Q: What does r2SCAN+D4 give for GaSe (Pnnm)?
A: The static dielectric constant is 11.2.
Measurements on GaSe (phase not stated) find a static permittivity of 10.6 (in the basal plane).

Task: estimate the DFT (PBEsol) result for HgZn5S5Se (P3m1) (remark: doubtful).
Answer: static dielectric constant 10.8

Task: estimate the DFT (r2SCAN) result for Mg₂Zn₄S₅Se (P3m1, trigonal).
Answer: static dielectric constant 8.0

Task: estimate the DFT (PBEsol) result for NaLiCdTiO4 (I-4).
Answer: static dielectric constant 8.1

Task: estimate the DFT (PBEsol) result for scandium(III) sulfide (C2/m, monoclinic) ([010] axis strained by -2.25%, remaining dimensions unchanged) (remark: doubtful).
Answer: static dielectric constant 20.3

Task: estimate the DFT (PBEsol) result for MgSiSb₂ (Pna2₁, orthorhombic) (remark: doubtful).
Answer: static dielectric constant 14.3

Q: What does DFT (PBEsol) give for silver tin fluoride (Ag₂SnF₆) (P-31m, trigonal) (remark: doubtful)?
A: The static dielectric constant is 7.5.

Task: estimate the DFT (PBEsol) result for indium aluminum antimonide (In₂Al₃Sb₅) (I-4m2, tetragonal) (remark: doubtful).
Answer: static dielectric constant 17.1

Task: estimate the DFT (r2SCAN) result for Sr2ZrTiO6 (C2/m) (-0.8% biaxial strain in the (001) plane).
Answer: static dielectric constant 64.1

Q: What does DFT (PBEsol) give for potassium bismuth fluoride (KBiF₄) (P4/mmm, tetragonal)?
A: The static dielectric constant is 49.0.

Q: What does DFT (PBEsol) give for NaHCl₂ (Pnnm, orthorhombic)?
A: The static dielectric constant is 7.8.

Q: What does SOGGA give for rutile GeO2 (P42/mnm) (+5.4% shear strain between [001] and [100])?
A: The static dielectric constant is 14.2.
In experiments on unstrained GeO2 (P42/mnm), the static permittivity is 14.5 (single crystal, in the basal plane, infrared reflectance).

Q: What does DFT (r2SCAN) give for SrAgO2 (C2/m) (+1.2% uniaxial strain along [001]) (remark: doubtful)?
A: The static dielectric constant is 17.3.

Q: What does DFT (PBEsol) give for BaSeBr (Immm) (on the lattice of BaSeI)?
A: The static dielectric constant is 9.7.

Q: What does DFT (r2SCAN) give for BiGaSeO₆ (P312, trigonal) (in the BiGaTeO₆ lattice)?
A: The static dielectric constant is 94.5.

Task: estimate the DFT (PBEsol) result for magnesium zirconium titanium oxide (MgZrTiO₅) (Cmc2₁, orthorhombic) (P = 2 GPa).
Answer: static dielectric constant 20.3

Q: What does DFT (PBEsol) give for MgSbSeSI (C2/m, monoclinic)?
A: The static dielectric constant is 31.1.

Q: What does DFT (PBEsol) give for intermetallic NbIrSn (F-43m, cubic) (remark: doubtful)?
A: The static dielectric constant is 31.6.

Task: estimate the DFT (r2SCAN) result for cesium copper cadmium selenide (CsCuCdSe₂) (Cmme, orthorhombic).
Answer: static dielectric constant 9.7

Q: What does DFT (PBEsol) give for indium gallium aluminum arsenide (InGaAlAs₃) (C222₁, orthorhombic) (remark: doubtful)?
A: The static dielectric constant is 15.1.

Task: estimate the LDA+U result for YAuO2 (P63/mmc).
Answer: static dielectric constant 11.8

Task: estimate the DFT (PBEsol) result for Ba₄Ag₂AsP (P2/m, monoclinic) (remark: doubtful).
Answer: static dielectric constant 18.5

Task: estimate the DFT (PBEsol) result for Zn₃Al₂S₅Se (R3, rhombohedral) (ε_biax = -1.5% in the (0001) plane, all other strains zero).
Answer: static dielectric constant 8.6

Q: What does DFT (PBEsol) give for zinc aluminum tin oxide (ZnAl₂SnO₆) (R3, rhombohedral)?
A: The static dielectric constant is 13.1.